First-principles data

Within PBE+D3(BJ), the (100) surface of rutile GeO2 in P42/mnm (6.7 Å film) is found to have an EA of 6.27 eV.
Within HSE06@PBE, wurtzite SiC(10-10) surface (d_slab = 5.3 Å, hydrogen termination) is found to have an EA of 1.21 eV.
Within HSE03, orthorhombic ordered Si1.5Ge0.5C(110) surface in C222_1, no. 20 (t_film = 9.1 Å) is found to have an EA of 4.10 eV.
A sheet of SnS2 was studied in revPBE+D3(BJ), where its EA equals 4.90 eV.
monoclinic In3Ga2AlP6(100) surface in C2, no. 5 (t_film = 12.0 Å) was studied in HSE06@PBE, where its EA equals 3.90 eV.
A (101)-oriented slab of LiMgN (with a thickness of about 12 Å) was studied in GGA-PBE, where its EA equals 1.86 eV.
Within r2SCAN+D3(BJ), a nanosheet of rhombohedral BiSbSe3 in R3m, no. 160 (layer number N = 1) (remark: doubtful) is found to have an EA of 4.86 eV.
The (100) surface of La2Si3N4O3 in P-421m (7.8 Å film) was studied in r²SCAN, where its EA equals 1.86 eV.
Within HSE06@PBE, the (100) surface of K2MgCl4 in I4/mmm (7.4 Å film) is found to have an EA of 1.51 eV.
When GeS (Pnma) is measured, the electron affinity is 4.11 eV (photoemission ionisation energy minus band gap). rhombohedral GeS(11-20) surface in R3m, no. 160 (t_film = 15.0 Å) was studied in GGA-PBEsol, where its EA equals 4.12 eV.
trigonal Cd3SeTe2(11-20) surface in P3m1, no. 156 (t_film = 4.5 Å) was studied in DFT-LDA, where its EA equals 3.73 eV.
Experimentally, SiO2 (phase not stated) has an electron affinity of 0.9 eV. Within rev-vdW-DF2, α-cristobalite SiO2(001) surface (t_film = 5.3 Å) is found to have an EA of 4.33 eV.
A nanosheet of hexagonal MoSeTe in P6_3mc, no. 186 (layer count 2) was studied in MS2 (remark: doubtful), where its EA equals 4.99 eV.
Within PBEsol+D3(BJ), a nanosheet of monoclinic ordered MgBr0.5Cl1.5 in C2/m, no. 12 (layer number N = 1) is found to have an EA of 2.38 eV.
A (110)-oriented slab of GaAs (~10 Å thick, outermost As replaced by Sb) was studied in r²SCAN, where its EA equals 4.08 eV.
monoclinic Al2In2BP5(010) surface in Cm, no. 8 (t_film = 3.8 Å) was studied in r²SCAN, where its EA equals 3.74 eV.